Calculations on SnGe2SiS8 (space group P-4) with HSE06 yield a calculated lowest direct bandgap of 3.485 eV. With DD-RSH-CAM, we obtain for SrPb2SnTe4 (space group P4/mmm) a calculated lowest direct bandgap of 0.956 eV. With rVV10, we obtain for WMo3S8 (space group P-6m2) a calculated lowest direct bandgap of 1.414 eV. With mBJ, we obtain for ZrO2 (zirconia) (space group C2/m) a calculated lowest direct bandgap of 5.436 eV. Experimentally, ZrO2 (monoclinic, P21/c) has a smallest direct gap of 5.3 eV (electron energy loss spectroscopy). Calculations on BeCdPb2P4 (space group I-4) with r2SCAN+SOC (remark: doubtful: the gap is so narrow that the bands may be crossed or inverted) yield a calculated lowest direct bandgap of 0.096 eV. Calculations on Li2AgBiBr6 (space group R3) (lattice parameters set to Li2AgBiCl6 values) with HSE06 yield a calculated lowest direct bandgap of 3.836 eV. With HSEsol, we obtain for InAl4As4Bi (space group R3m) a calculated lowest direct bandgap of 0.491 eV. Calculations on LaHS2 (space group P2_1/m) (uniaxial strain ∥ [100]: -3%, transverse dimensions constant) with HSE06 yield a calculated lowest direct bandgap of 3.354 eV, an energy difference ΔE with respect to the unstrained lattice of 5.690 meV/atom and a uniaxial stress (tension positive) of -2.790 GPa. With r2SCAN+rVV10, we obtain for 2H-molybdenum ditelluride ((0001) biaxial strain, ε_∥ = +2%, ε_⊥ = 0) a calculated lowest direct bandgap of 0.938 eV. As measured, MoTe2 (P63/mmc) has a smallest direct gap of 1.06 eV (roughly, as the A exciton's energy, at an unstated temperature, by spectroscopic ellipsometry, on exfoliated multilayer flakes). With WC, we obtain for Cu2GaAlSe4 (space group I-4) (under +5.4% shear between [110] and [001]) a calculated lowest direct bandgap of 0.344 eV. Calculations on ThOsH6 (space group R-3m) with PBEsol0 yield a calculated lowest direct bandgap of 4.398 eV, a Voigt–Reuss–Hill shear modulus of 70.60 GPa, a VRH Young's modulus of 176.3 GPa, an elastic modulus C11 of 250.5 GPa, an elastic modulus C12 of 69.15 GPa and an elastic modulus C13 of 65.73 GPa. With HSE06, we obtain for Mg2Zn3S5 (space group R3m) a calculated lowest direct bandgap of 3.507 eV. With HISS, we obtain for Rb2AsOF5 (space group I4mm) ((110) biaxial strain, ε_∥ = +1%, ε_⊥ = 0) a calculated lowest direct bandgap of 6.508 eV. Calculations on orthorhombic beryllium silicon nitride (space group Pna2_1) with HISS yield a calculated lowest direct bandgap of 7.479 eV. With rSCAN, we obtain for NbRuAs (space group F-43m) (lattice parameters set to NbRuSb values) a calculated lowest direct bandgap of 1.675 eV. With GW (G0W0 from r2SCAN), we obtain for RbPbTlBr6 (space group P312) ((11-20) biaxial strain, ε_∥ = +1.5%, ε_⊥ = 0) a calculated lowest direct bandgap of 3.707 eV. Calculations on Cd2Zn3Se4Te (space group R3m) with r2SCANh yield a calculated lowest direct bandgap of 0.843 eV. With GW (G0W0 from HSE06), we obtain for roquesite (copper indium sulfide) (under biaxial strain of +3% in the (001) plane) a calculated lowest direct bandgap of 0.964 eV. Measurements on unstrained CuInS2 (I-42d) find a band gap of 1.5 eV (optical absorption and thermoreflectance). With r2SCAN, we obtain for LaLuCu2O2Se2 (space group P4mm) a calculated lowest direct bandgap of 1.480 eV. Calculations on As2O2Se (space group I4/mmm) with HSE06 (remark: doubtful) yield a calculated lowest direct bandgap of 1.273 eV. Calculations on SeOF2 (seleninyl fluoride) (space group Pca2_1) with r2SCAN0 yield a calculated lowest direct bandgap of 6.599 eV. Calculations on Be2Cd2SeTe3 (space group Fmm2) with HSE06 yield a calculated lowest direct bandgap of 2.210 eV. Calculations on Lu3CuO6 (space group P-1) with r2SCAN+D4 yield a calculated lowest direct bandgap of 1.054 eV. With DD-RSH-CAM, we obtain for GaAlBAs3 (space group C222_1) a calculated lowest direct bandgap of 1.876 eV. Calculations on Na2GeClBr3 (space group Immm) with HSE06 yield a calculated lowest direct bandgap of 1.673 eV. Calculations on InGaB2N4 (space group R3m) with HISS yield a calculated lowest direct bandgap of 2.611 eV. With r2SCAN0, we obtain for Sr5Se4Te (space group Immm) (under uniaxial strain of +2.4% in the [001] direction) a calculated lowest direct bandgap of 3.795 eV. Calculations on wurtzite CdO (space group P63mc) with HISS yield a calculated lowest direct bandgap of 1.881 eV. As measured, CdO (Fm-3m) has a smallest direct gap of 2.22 eV (polycrystal, optical, degenerate n-type, annealed at 800 C, Burstein-shifted, photocurrent spectroscopy). With HSE06, we obtain for Al2O3 (alumina) (space group R3m) (under biaxial strain of -1.2% in the (10-10) plane) a calculated lowest direct bandgap of 6.155 eV, an energy difference ΔE with respect to the unstrained lattice of 3.295 meV/atom and a mean in-plane normal stress in the tension-positive convention of -4.704 GPa. Measurements on unstrained Al2O3 (sapphire, R-3c) find a band gap of 9.0 eV. Calculations on InGaPAs (space group P3m1) with r2SCANh yield a calculated lowest direct bandgap of 0.940 eV. Calculations on RbGeH3 (germylrubidium) (space group R3m) with DD-r2SCANH yield a calculated lowest direct bandgap of 3.162 eV. Calculations on CsGaS2 (space group C2) with DD-PBE0 yield a calculated lowest direct bandgap of 5.342 eV.